DFT results

compound  space group  functional  result  lab value
zircon-type LuVO4  I41/amd  DD-RSH-CAM+SOC  calculated direct band gap 6.084 eV  band gap 3.76 eV (optical absorption)
Al7P3As4  R3m  GGA-PBEsol  vt (polycrystal) 3.645 km s⁻¹; θD^el 432.4 K  -